Calculated properties

| formula | space group | case | method | remark | result | experiment |
|---|---|---|---|---|---|---|
| cubic AuSnBi | F-43m, #216 | - | DFT-PBEsol | - | cell volume per atom 26 Å^3/atom | - |
| Ru | - | - | HSE12s | - | theoretical energy band gap 0.0 eV | band gap 0 eV (a metal, no gap) |
| hexagonal SrLiSb | P-6m2, #187 | - | PET-OMat-S (machine-learned potential) | - | GH 20.77 GPa; Young's modulus (Voigt–Reuss–Hill average) 50.91 GPa; c11 71.95 GPa; c12 17.23 GPa; c13 10.09 GPa; c33 61.27 GPa | - |
| NaLiSrSe2 | P3m1 | - | PET-MAD-S 1.6 (machine-learned potential) | - | cell volume per atom 26 Å^3/atom | - |
| Ag2TeI4 | I4/m | - | optB88-vdW | - | cell volume per atom 37 Å^3/atom | - |
| tetragonal ordered Hf0.5Zr0.5RuSb | P-4m2, #115 | uniaxial [110] strain of +1.2% | DFT-HSE06 | - | theoretical energy band gap 0.0 eV | - |
| CdTe | - | +2.25% [001]/[110] shear strain | bond-order (force field) | - | E_strained − E_unstrained 1.064 meV atom⁻¹; shear stress 0.445 GPa | - |
| ZrWS4 | Cm | - | optB86b-vdW | - | density of states within about 0.2 eV of the Fermi energy 0.564 states/eV per atom | - |
| tetragonal NbNi2Si3 | P-4m2, #115 | - | DFT-PBEsol | - | bulk modulus B 164 GPa | - |
| monoclinic Pt2AgAu | P2/m, #10 | - | SevenNet-0 (machine-learned potential) | - | heat of formation 0.0 eV atom⁻¹ | - |
| cubic Ti3MgC | Pm-3m, #221 | with the lattice vectors of Ti3AlC | DFT (LDA) | - | density of states within about 0.2 eV of the Fermi energy 0.578 states/eV per atom | - |
| orthorhombic Na3SbS2Se2 | Fmm2, #42 | - | DFT-PBEsol | doubtful | εs 13 | - |
| monoclinic Ba4Sb3AsO14 | C2/m, #12 | - | DFT-r2SCAN | - | electron effective mass 0.34 m₀ | - |
| tetragonal Ir2Al3 | I4/mmm, #139 | - | DFT-r2SCAN | - | theoretical density 11.13 g/cc; average nearest-neighbor distance 2.580 Å; lattice parameter a 3.159 Å; c 13.92 Å; average nearest-neighbor distance at the 14-coordinate Ir site 2.808 Å | - |
| tetragonal AgZnVO4 | I-4, #82 | -0.8% isotropic strain within the (100) plane | HISS | - | theoretical energy band gap 4.8 eV | - |
| monoclinic TaMo3CN | Cm, #8 | - | DFT-PBEsol | - | theoretical energy band gap 0.0 eV | - |
| Mg2Ni3Si Laves phase | - | - | PBEsol+DMFT | - | long-time d-shell moment in the paramagnet (maximum over sites) 0.037 Bohr magnetons; largest unscreened (instantaneous) d-shell local moment 0.927 Bohr magnetons; quasiparticle mass enhancement factor m*/mb 1.224 | - |
| monoclinic HgNO2 | P21/c, #14 | pressurized to 6 GPa | PET-MAD-S 1.6+D3(BJ) (machine-learned potential) | - | cell volume per atom 13 Å^3/atom | - |
| hexagonal Sc3CoAl3Sn2 | P-62m, #189 | with the lattice vectors of Sc3CoAl3Ge2 | DFT-r2SCAN | - | average nearest-neighbor distance 2.546 Å; average nearest-neighbor distance at the 9-coordinate Sn site 2.787 Å | - |
| tetragonal TaCu3Zn2 | P4/mmm, #123 | - | DFT-r2SCAN | - | lattice parameter a 2.825 Å; c 9.926 Å; theoretical density 10.53 g/cc; average nearest-neighbor distance 2.556 Å; average distance d_avg from Ta to the 12 nearest atoms 2.765 Å | - |
| orthorhombic ordered Ga0.6Al0.4P0.6As0.4 | Imm2, #44 | - | DFT-r2SCAN | without LO-TO splitting | highest-frequency Γ mode without LO–TO splitting 451 1/cm | - |
| CaMgPd2Al2 | P-3m1 | - | DFT-r2SCAN | - | heat of formation -0.7 eV atom⁻¹ | - |
| tetragonal AgInGeO4 | I-4, #82 | - | GW (G0W0 from r²SCAN) | - | theoretical lowest direct bandgap 2.707 eV | - |
| trigonal WZrS2Se2 | P3m1, #156 | +1.6% biaxial strain in (0001), no Poisson relaxation | GFN1-xTB (tight binding) | doubtful: it relaxed to a cell whose proportions differ from the given one's by over 8% | theoretical lowest direct bandgap 0.386 eV | - |